Crystal  Space group  System  Functional  Remark  Result  expt.
zirconium nitride ZrN  P6$_{3}$/mmc  -  PBE  -  near-Fermi-level density of states (DOS, window half-width ≈ 0.2 eV) 0.275 states/eV per atom  -
barium nitride Ba$_{2}$N  R$\bar{3}$m  -2.4% biaxial strain parallel to (0001)  PBEsol  -  near-Fermi-level density of states (DOS, window half-width ≈ 0.2 eV) 0.676 states/eV per atom; avg. Fermi velocity v$_{F}$ 2.872 10⁵ m/s; isotropically averaged Drude plasma energy 2.420 eV; intraband plasma frequency ω$_{p}$ (E ∥ ab) 2.864 eV; free-carrier plasma energy in the c direction 1.078 eV; orientation-averaged ρλ product 25.46 10⁻¹⁶ Ω m²  -
TiNbRu$_{2}$ intermetallic  P4/mmm  -  MS2  -  near-Fermi-level density of states (DOS, window half-width ≈ 0.2 eV) 0.668 states/eV per atom; avg. Fermi velocity v$_{F}$ 3.440 10⁵ m/s  -
MAX-phase Ti$_{2}$CGe  -  P = 12 GPa  PBE  -  near-Fermi-level density of states (DOS, window half-width ≈ 0.2 eV) 0.359 states/eV per atom  -
TiB2  P6/mmm  on the lattice of MgB2  PBEsol  -  near-Fermi-level density of states (DOS, window half-width ≈ 0.2 eV) 0.138 states/eV per atom; G$_{VRH}$ 192.9 GPa; Hill Young's modulus E$_{H}$ 411.6 GPa; C$_{11}$ 514.5 GPa; C$_{12}$ 40.48 GPa; C$_{13}$ 22.65 GPa  unstrained TiB2 (P6/mmm): shear modulus 264.3 GPa, Young's modulus 530 GPa (powder, reinforcement particulate), C11 690 GPa (single crystal), C12 48.98 GPa (single crystal, 300 K), C13 93 GPa (single crystal, dynamic resonance)
gray tin (Sn)  -  uniaxially strained by -2% along [111]  revPBE+SOC  -  near-Fermi-level density of states (DOS, window half-width ≈ 0.2 eV) 0.063 states/eV per atom  -
tungsten silicide WSi  Pm$\bar{3}$m  -  MS2  -  near-Fermi-level density of states (DOS, window half-width ≈ 0.2 eV) 1.082 states/eV per atom; avg. Fermi velocity v$_{F}$ 4.696 10⁵ m/s  -
CuAl$_{4}$ intermetallic  I4/m  -  PBE+D2  -  near-Fermi-level density of states (DOS, window half-width ≈ 0.2 eV) 0.352 states/eV per atom  -
mercury sulfide HgS  P3$_{1}$21  -  revPBE  -  near-Fermi-level density of states (DOS, window half-width ≈ 0.2 eV) 0.301 states/eV per atom  -
W  -  -3% biaxial strain parallel to (001)  r2SCAN  -  near-Fermi-level density of states (DOS, window half-width ≈ 0.2 eV) 0.421 states/eV per atom; avg. Fermi velocity v$_{F}$ 8.761 10⁵ m/s; isotropically averaged Drude plasma energy 7.985 eV; intraband plasma frequency ω$_{p}$ (E ∥ ab) 8.093 eV; free-carrier plasma energy in the c direction 7.763 eV; orientation-averaged ρλ product 7.839 10⁻¹⁶ Ω m²  W (Im-3m): product of resistivity and mean free path 10.1 10⁻¹⁶ Ω m² (film, by Fuchs' model, Fuchs-Sondheimer fit of resistivity against thickness); unstrained W (Im-3m): plasma energy 6.4 eV, plasma energy 6.2 eV (295 K, Drude fit), plasma energy 6.41 eV (Drude fit by eye to infrared optical constants)
D022 TaNi3  I4/mmm  -  PBEsol  -  near-Fermi-level density of states (DOS, window half-width ≈ 0.2 eV) 0.371 states/eV per atom; avg. Fermi velocity v$_{F}$ 4.418 10⁵ m/s; G$_{VRH}$ 104.9 GPa; Hill Young's modulus E$_{H}$ 275.4 GPa; C$_{11}$ 335.9 GPa; C$_{12}$ 218.0 GPa  -
B2 CdSc  -  -  PBEsol  -  near-Fermi-level density of states (DOS, window half-width ≈ 0.2 eV) 1.053 states/eV per atom; avg. Fermi velocity v$_{F}$ 3.315 10⁵ m/s; isotropically averaged Drude plasma energy 4.161 eV; orientation-averaged ρλ product 11.29 10⁻¹⁶ Ω m²  -
RuCuAl$_{2}$ intermetallic  P4/mmm  -  r2SCAN  -  near-Fermi-level density of states (DOS, window half-width ≈ 0.2 eV) 0.278 states/eV per atom; avg. Fermi velocity v$_{F}$ 7.011 10⁵ m/s; G$_{VRH}$ 97.46 GPa; Hill Young's modulus E$_{H}$ 246.3 GPa; C$_{11}$ 279.2 GPa; C$_{12}$ 126.8 GPa  -
LiGaGe  F-43m  -  LDA  -  near-Fermi-level density of states (DOS, window half-width ≈ 0.2 eV) 0.030 states/eV per atom  -
Hf2TiN3  P-3m1  -  r2SCAN  -  near-Fermi-level density of states (DOS, window half-width ≈ 0.2 eV) 0.329 states/eV per atom  -
δ-WC  -  +1% biaxial strain parallel to (0001)  PBE  -  near-Fermi-level density of states (DOS, window half-width ≈ 0.2 eV) 0.154 states/eV per atom; avg. Fermi velocity v$_{F}$ 5.023 10⁵ m/s; isotropically averaged Drude plasma energy 3.161 eV; intraband plasma frequency ω$_{p}$ (E ∥ ab) 3.275 eV; free-carrier plasma energy in the c direction 2.918 eV; orientation-averaged ρλ product 25.97 10⁻¹⁶ Ω m²  -
Ga$_{3}$N$_{2}$As  I$\bar{4}$m2  -  PBEsol  -  near-Fermi-level density of states (DOS, window half-width ≈ 0.2 eV) 0.095 states/eV per atom; G$_{VRH}$ 56.44 GPa; Hill Young's modulus E$_{H}$ 147.4 GPa; C$_{11}$ 200.8 GPa; C$_{12}$ 88.16 GPa; C$_{13}$ 102.1 GPa  -
TiAl intermetallic  P$\bar{3}$m1  -  PBEsol  -  near-Fermi-level density of states (DOS, window half-width ≈ 0.2 eV) 0.757 states/eV per atom; avg. Fermi velocity v$_{F}$ 3.692 10⁵ m/s; G$_{VRH}$ 62.95 GPa; Hill Young's modulus E$_{H}$ 158.2 GPa; C$_{11}$ 172.5 GPa; C$_{12}$ 75.59 GPa  TiAl (P4/mmm): Young's modulus 176 GPa; TiAl (γ, P4/mmm): shear modulus 70.1 GPa
titanium chromium carbide TiCrC$_{2}$  R$\bar{3}$m  -  LDA  -  near-Fermi-level density of states (DOS, window half-width ≈ 0.2 eV) 0.513 states/eV per atom; avg. Fermi velocity v$_{F}$ 2.714 10⁵ m/s  -
Ni$_{2}$Lu Laves phase  -  -  PBEsol  -  near-Fermi-level density of states (DOS, window half-width ≈ 0.2 eV) 0.622 states/eV per atom  -
A15 Mo3Ge  Pm-3n  -  TPSS  doubtful  near-Fermi-level density of states (DOS, window half-width ≈ 0.2 eV) 0.435 states/eV per atom  -
vanadium arsenide VAs  P6$_{3}$/mmc  -  PBEsol  -  near-Fermi-level density of states (DOS, window half-width ≈ 0.2 eV) 0.651 states/eV per atom; avg. Fermi velocity v$_{F}$ 2.205 10⁵ m/s; isotropically averaged Drude plasma energy 2.746 eV; intraband plasma frequency ω$_{p}$ (E ∥ ab) 2.529 eV; free-carrier plasma energy in the c direction 3.135 eV; orientation-averaged ρλ product 16.89 10⁻¹⁶ Ω m²  -
rock-salt ZrC  -  under +1.12% shear between [110] and [001]  LDA  -  near-Fermi-level density of states (DOS, window half-width ≈ 0.2 eV) 0.150 states/eV per atom; E(ε) − E(0) 0.791 meV per atom; shear stress σ$_{s}$ 1.841 GPa  -
LiPb$_{2}$Sn intermetallic  Fm$\bar{3}$m  -  r2SCAN  -  near-Fermi-level density of states (DOS, window half-width ≈ 0.2 eV) 0.527 states/eV per atom; avg. Fermi velocity v$_{F}$ 8.501 10⁵ m/s  -